First-principles data

hafnium titanate (HfTiO4) (P-4m2) by HSE06 hybrid DFT -> computed E_gap 3.9 eV [experimental value: HfTiO4 (orthorhombic, Pbcn): optical gap = 3.42 eV (film, as deposited, indirect allowed transition, XPS Hf:Ti 0.48:0.52, optical absorption)]
wurtzite gallium antimonide, biaxially strained by -3% in the (10-10) plane, cell otherwise fixed by r2SCAN meta-GGA -> computed E_gap 0.3 eV [experimental value: GaSb (P63mc): band gap = 0.84 eV (nanostructure, monochromated valence EELS onset)]
palmierite-type Sr3P2O8 by DFT (PBEsol) -> single-crystal elastic constant C13 55.08 GPa, single-crystal elastic constant C33 198.3 GPa, single-crystal elastic constant C44 45.02 GPa, Poisson's ratio (Voigt–Reuss–Hill average) 0.286, isotropic aggregate VP 5.861 km/s, transverse wave speed cT in a polycrystalline solid 3.210 km/s
stishovite (silica) (P4_2/mnm), +3% uniaxial deformation along [100], cell otherwise fixed by GW (G₀W₀@PBE) -> computed E_gap 7.5 eV [experimental value: unstrained SiO2 (P42/mnm): optical gap = 8.75 eV (single crystal, 290 K, optical absorption threshold)]
Pt4SiGe3 (Pm), +1% biaxial strain in the (100) plane, other dimensions held by r2SCAN meta-GGA -> density of states within about 0.2 eV of the Fermi energy 0.234 states/eV per atom
CoNi3Si8 (C2/m) by GFN1-xTB (tight binding) -> cell volume per atom 15 Å3/atom
MgMnTi4O8 (F-43m) by DFT (PBEsol) -> density of states within about 0.4 eV of the Fermi energy 0.502 states/eV per atom, DOS spin polarization near EF -16.02 %, maximum spin magnetic moment on a single atom 3.963 μ_B
Au2CuSn3 (P-3m1), uniaxially strained by -1% along [1-100] by DFT (PBE) -> density of states within about 0.4 eV of the Fermi energy 0.338 states/eV per atom
cubic perovskite lanthanum gallate by DFT (PBEsol) -> computed min. direct gap 3.562 eV [experimental value: LaGaO3 (Pnma): band gap = 4.4 eV]
Hf3Zr3C4 (P3m1), in the Hf3Ti3C4 lattice by r2SCAN+rVV10 -> density of states within about 0.2 eV of the Fermi energy 0.180 states/eV per atom
bismuth bromide (BiBr3), ultrathin sheet by LAK -> E_vac − E_CBM 4.2 eV
Mg2PCl (R3m) by SevenNet-l3i5+D3(BJ) (machine-learned potential) -> cell volume per atom 24 Å3/atom
MgGeO2 (C2/m) by HSE06@PBE -> computed min. direct gap 4.117 eV
VNbC2 (Fd-3m) by PET-OMAD-S (machine-learned potential) -> Voigt–Reuss–Hill shear modulus 155.9 GPa, Young's modulus (Voigt–Reuss–Hill average) 395.5 GPa, highest Γ-point phonon frequency of the simulation cell 690.8 cm⁻¹, total energy with respect to the R-3m-ordered phase -0.216 meV/atom, Poisson's ratio (Voigt–Reuss–Hill average) 0.268, isotropic aggregate VP 8.364 km/s
W2Mo2S5Se3 (P3m1), biaxially strained by +3% in the (0001) plane, cell otherwise fixed by GFN1-xTB (tight binding) (remark: doubtful: it relaxed to a cell whose proportions differ from the given one's by over 8%) -> elastic strain energy 19.00 meV/atom, mean in-plane stress σ∥ (positive = tensile) 5.350 GPa
HfNi12Ga3 (P4/mmm), +2% (001) biaxial strain by DFT-LDA -> maximum spin magnetic moment on a single atom 0.000 μ_B, elastic strain energy 5.018 meV/atom, mean in-plane stress σ∥ (positive = tensile) 3.618 GPa
Al3B5N8 (Imm2) by rev-vdW-DF2 -> formation energy from the elements -0.9 eV per atom
VCrCl6, ultrathin sheet, uniaxial strain of +1% in the sheet plane, transverse to the shortest primitive vector by DFT (PBEsol) -> work function φ 5.8 eV
Ba2FeNbO6 (P4/mmm), P4/mmm order with 33% unlike pairs by r2SCAN meta-GGA (remark: not the ground state) -> cell volume per atom 13 Å3/atom
α-tungsten disilicide, -1% (001) biaxial strain by DFT (PBEsol) -> a-axis lattice constant 3.172 angstrom, cell parameter along the c axis 7.851 angstrom, density 10.09 g cm⁻³, mean nearest-neighbour distance 2.594 angstrom, smallest first-neighbour distance of tungsten 2.594 angstrom, longest W–neighbour distance in the first coordination sphere 2.623 angstrom [experimental value: unstrained WSi2 (C11, I4/mmm): a = 3.211, c = 7.868 Å; unstrained WSi2 (I4/mmm): density = 9.9 g/cm³ (300 K)]
SnGeSb2Te5 (R3m) by DFT-LDA -> cell volume per atom 30 Å3/atom
Ba4ScSbTa2O12 (P4/mmm), uniaxially strained by -1% along [110] by r2SCAN meta-GGA -> density of states within about 0.4 eV of the Fermi energy 0.130 states/eV per atom
VTi3Si2Ge2 (Pm), biaxially strained by +2.4% in the (010) plane, cell otherwise fixed by DFT (PBE) -> density of states within about 0.2 eV of the Fermi energy 0.565 states/eV per atom
SbB3N4 (Pmm2), in the AlB3N4 lattice by DFT-LDA -> density of states within about 0.2 eV of the Fermi energy 0.362 states/eV per atom